We ran r2SCAN on B19 MgCd and found that its volume is 20.9 Å³ per atom. Experimentally, it has a volume of 21.31 Å³/atom (diffraction).